Computed values

r²SCAN run on TaGe (F-43m) finished: density of states within about 0.2 eV of the Fermi energy = 0.699 states/eV per atom, avg. Fermi velocity vF = 4.257 10⁵ m/s
SCAN run on MnS (P63/mmc), -0.8% uniaxial strain along [11-20] finished: net spin moment = 0.00 μ_B/atom
GGA-PBEsol run on ScGaO3 (R3c), -1% uniaxial strain parallel to [0001] finished: total energy per atom referenced to zero strain = 0.723 meV/atom, uniaxial stress (+ tensile, − compressive) = -1.934 GPa
PET-OMAD-S (machine-learned potential) run on W2Sn2Se7Te (P3m1) (remark: doubtful: it includes the strain energy of another functional's geometry) finished: formation energy from the elements = -0.20 eV atom⁻¹
MACE-MPA-0 (machine-learned potential) run on IrPt2NiSi4 (Pm) (remark: without LO-TO splitting) finished: maximum zone-center phonon frequency (no LO-TO splitting) = 415 1/cm
GGA-PBEsol run on HfGeO4 (I41/a), +2.25% uniaxial strain along [110] finished: calculated direct band gap = 3.841 eV
r²SCAN run on Hg3BN3 (P4/mmm) finished: formation energy from the elements = 0.71 eV atom⁻¹
GGA-PBEsol run on B1-molybdenum mononitride (Fm-3m) finished: density of states within about 0.2 eV of the Fermi energy = 0.822 states/eV per atom
GGA-PBE run on HfTaC2 (P2/m), on the lattice of TiTaC2 finished: calculated bandgap = 0.00 eV
GGA-PBEsol run on MnZrO3 (R-3), +1.6% uniaxial strain along [1-100] (remark: doubtful) finished: electron effective mass = 2.35 m_e
LAK run on galena (lead sulphide) (Fm-3m) finished: volume per atom = 28.4 Å^3/atom; vs measured: volume = 25.86 Å³/atom (120 K, diffraction)
GGA-PBEsol run on Co2NF (P-4m2), at p = 5 GPa finished: density of states within about 0.2 eV of the Fermi energy = 0.445 states/eV per atom, avg. Fermi velocity vF = 1.936 10⁵ m/s
LDA run on 3C-gallium(III) phosphide finished: relative energy vs. the wurtzite polymorph = -8.98 meV/atom
AM05 run on Li2BiCl5 (I4/m) (remark: doubtful) finished: electron effective mass = 0.31 m_e
MACE-MPA-0 (machine-learned potential) run on SrAl2TiO6 (P4/mmm) finished: C44 = 89.60 GPa, ν (Hill average) = 0.262, polycrystalline longitudinal sound velocity = 8.311 km/s, polycrystalline transverse sound velocity = 4.724 km/s, elastic-constant Debye temperature TD = 722.6 K
LDA run on Ge2ZrTiO6 (Fm-3m) finished: formation energy from the elements = -2.33 eV atom⁻¹
r²SCAN run on Ca2OF2 (Cmmm), at p = 1.5 GPa finished: volume per atom = 14.0 Å^3/atom
SevenNet-l3i5 (machine-learned potential) run on Ti2TaNb2N5 (C2/m) finished: B0 = 300 GPa
SevenNet-l3i5+D3(BJ) (machine-learned potential) run on Sr2PbSnF8 (P4mm) finished: volume per atom = 16.5 Å^3/atom
PW91+SOC run on LaYGeI2, sheet, under an in-plane biaxial strain of +0.75% finished: electron effective mass = 0.27 m_e
GGA-PBEsol run on TaWAl2N4 (P3m1) finished: calculated bandgap = 0.00 eV
PET-OMAD-S (machine-learned potential) run on RhAg3Sn4 (P2/m) finished: G_Hill = 20.19 GPa, Young's modulus E in the Hill approximation = 55.83 GPa, ν (Hill average) = 0.383, polycrystalline longitudinal sound velocity = 3.488 km/s, polycrystalline transverse sound velocity = 1.520 km/s, elastic-constant Debye temperature TD = 184.0 K
GGA-PBE run on BST 50/50 (BaSrTi2O6) (Pm) finished: shortest Ba nearest-neighbour distance = 2.793 Å, first-shell Ba bond distance (max.) = 3.023 Å
PBE+U run on Li2CrMn2O7 (P-1) finished: cell parameter a = 5.987 Å, cell parameter along the b axis = 6.515 Å, cell parameter along the c axis = 7.684 Å